We ran DFT-HSE06 on Bi3SbSe6 (P21/m, #11) and found that its calculated least direct gap is 1.22 eV. When Nd2MgZrO6 (P21/c) is calculated with DFT-HSE06 (remark: 4f levels left out), the calculated least direct gap is 6.00 eV and the calculated band gap with spin-orbit coupling is 5.89 eV. We ran DFT-HSE06 on ordered InAs0.75P0.25 (P-43m, #215) and found that its calculated least direct gap is 0.65 eV and its calculated band gap with spin-orbit coupling is 0.55 eV. When orthorhombic Zr3N4 is calculated with DFT-HSE06, the calculated least direct gap is 1.98 eV and the calculated band gap with spin-orbit coupling is 1.98 eV. Experimentally, it has a band gap of 1.8 eV (optical absorption). Experimentally, Zr3N4 (cubic (c-Zr3N4), I-43d) has a band gap of 1.6 eV. When ferrous pseudobrookite (FeTi2O5) is calculated with DFT-HSE06, the calculated least direct gap is 2.07 eV, the density is 4.19 g/cm³ and the energy above competing phases is -11 meV/atom. When CsYZnTe3 (Cmcm, #63) is calculated with DFT-HSE06, the calculated least direct gap is 2.19 eV and the calculated band gap with spin-orbit coupling is 1.93 eV. We ran r2SCANh on Nb3Sb2Te5 (I-43m) and found that its calculated least direct gap is 1.63 eV, its calculated band gap with spin-orbit coupling is 1.34 eV, its density is 8.05 g/cm³ and its energy above competing phases is -8 meV/atom. When IrS4 (P21/m, #11) is calculated with DFT-HSE06, the calculated least direct gap is 1.61 eV. When Ga5GeSb3Te (P1, #1) is calculated with DFT-HSE06, the calculated least direct gap is 0.94 eV and the calculated band gap with spin-orbit coupling is 0.72 eV. We ran DFT-HSE06 on Ba7B4Se13 (C2/c, #15) and found that its calculated least direct gap is 2.93 eV and its calculated band gap with spin-orbit coupling is 2.80 eV. When Rb2Te3 (Pnma, #62) is calculated with DFT-HSE06, the calculated least direct gap is 1.62 eV and the calculated band gap with spin-orbit coupling is 1.35 eV. When Li2GeN2 (P21/c, #14) is calculated with DFT-HSE06, the calculated least direct gap is 4.22 eV and the calculated band gap with spin-orbit coupling is 4.20 eV.